DFT results

InAu₂SbBi₂(11-20) surface (R3m), 9.4 Å slab by PBEsol → calculated Eg 0.00 eV
Mg₂Pd₃Zn(110) surface (P4/mmm), 6.3 Å slab by HSE06 → calculated Eg 0.00 eV
silica (SiO₂) (Fd-3m) by revPBE0 → calculated Eg 8.09 eV; vs measured: SiO2 (phase not stated): band gap 9.0 eV (300 K)
Sr₂PdAg(010) surface (P2₁/m), 4.6 Å slab by r2SCAN+SOC → calculated Eg 0.00 eV
damiaoite (PtIn₂), (311) surface, 5.8 Å slab by HSE06 → calculated Eg 0.00 eV
Cr₄Al(110) surface (I4/m), 18.1 Å slab by rMGGAC → calculated Eg 0.00 eV
Ti₂ZnO(001) surface (Cmcm), 8.2 Å slab by v2-sregTM → calculated Eg 0.00 eV
Ni₅Ga₂Si(100) surface (I4/mmm), 9.1 Å slab by HSE06 → calculated Eg 0.00 eV
Cd₂HgZn₃Te₆ (P31m) by B1WC → calculated Eg 1.51 eV
CdZn₂S₂Te(11-20) surface (P3m1), 8.1 Å slab by HISS → calculated Eg 2.80 eV
Ga₂Sc₃AlN₄P₂ (Cm) by HSE06 → calculated Eg 1.63 eV
Hf₄NiGe₄(110) surface (C2/m), 3.5 Å slab by PBEsol → calculated Eg 0.00 eV
MgZn₃O₄(100) surface (I4/mmm), 4.3 Å slab by HSE06 → calculated Eg 2.68 eV; vs measured: MgZn3O4 (alloy, P63mc): band gap 3.83 eV (film, optical absorption)
YBiO₄(001) surface (P2/c), 5.4 Å slab by HISS → calculated Eg 3.81 eV
GeBi₂S₄ (R-3m), sheet, 2L by HSE06 → calculated Eg 1.32 eV
ZnCdTaN₃ (C2/m) by HSE06 → calculated Eg 2.19 eV
Ir5Co (P-62m) by rMS-RPBEl (remark: not the ground state) → calculated Eg 0.00 eV
Cs2BaCd2Se4 (C2/m), (010) surface, 6.7 Å film by HLE16 → calculated Eg 1.33 eV
Ba₂Sr₃Ca (Amm2) by HSE06 → calculated Eg 0.00 eV
RbK₂Bi (P-6m2) by r2SCAN+D4 → calculated Eg 0.33 eV
InSbSnS(11-20) surface (R3m), 7.1 Å slab by r2SCAN+rVV10 → calculated Eg 0.77 eV
Ga₅PAs₄ (Imm2) by HSE06@PBE → calculated Eg 1.50 eV; vs measured: GaP0.2As0.8 (alloy, F-43m): band gap 1.65 eV (300 K, direct, electroreflectance)
Ca₂Ni₂Ge, (100) film, thickness ≈ 9 Å, indices referred to the ordered cell, Ba substituted for the outermost Ca by HSE06 → calculated Eg 0.00 eV
BaSiSe3 (C2/m), (001) surface, 5.3 Å film by vdW-DF3-opt1 → calculated Eg 2.62 eV
IrCo₂Ga (F-43m) by HSE12s → calculated Eg 0.00 eV
Sc₆FeSe₂(10-10) surface (P-62m), 12.7 Å slab by HSE06 → calculated Eg 0.00 eV
AuCu₃ (I4/mmm) by r2SCAN → calculated Eg 0.00 eV; vs measured: AuCu3 (Fm-3m): band gap 0 eV (a metal, no gap)
NiCu₃(110) surface (P4/mmm), 3.5 Å slab by HSE06 → calculated Eg 0.00 eV; vs measured: bulk Cu0.75Ni0.25 (alloy, Fm-3m): band gap 0 eV (metallic, no gap)
Au₆Ag₅Sn, (010) film, ~9 Å thick ({11-20} of the parent hexagonal lattice) by HSE12 → calculated Eg 0.00 eV
Sc4PtNi2Au (R-3m), (10-10) surface, 5.3 Å film by HSE06 → calculated Eg 0.00 eV
VGaO₃(110) surface (Cmcm), 9.0 Å slab by HSE06 (remark: not the ground state; doubtful: the cell's symmetry or starting geometry may have kept it from a lower structure) → calculated Eg 1.84 eV
BeCdHgS₃(11-20) surface (P3m1), 7.8 Å slab by LDA → calculated Eg 1.53 eV